Calculated properties

With MS1, we obtain for Mo6RhNi (space group Pm-3) a cell volume per atom of 14.7 Å3/atom. Calculations on In2CdMg9 (space group P-3m1) with MACE-MPA-0 (machine-learned potential) yield a cell volume per atom of 22.5 Å3/atom. Calculations on Rb3RhH6 (space group Fm-3m) (-0.8% uniaxial strain along [110]) with DFT-PBEsol yield a cell volume per atom of 15.9 Å3/atom. With hybrid DFT (HSE06), we obtain for ZnHg3S3Te (space group R3m) a cell volume per atom of 26.5 Å3/atom. With DFT-PBEsol, we obtain for AuTi3 (space group I4/mmm) a cell volume per atom of 16.2 Å3/atom. Measurements on AuTi3 (Pm-3m) find a volume of 17.83 Å³/atom (diffraction). With HISS, we obtain for Al2ScIn3Sb6 (space group Pmm2) a cell volume per atom of 32.7 Å3/atom. Calculations on Hg4SSeTe2 (space group I-42m) with hybrid DFT (HSE06) yield a cell volume per atom of 31.5 Å3/atom. Calculations on SiP (space group R3m) with r²SCAN+rVV10 yield a cell volume per atom of 20.5 Å3/atom. In experiments on SiP (Cmc21), the volume is 20.64 Å³/atom (293 K, diffraction).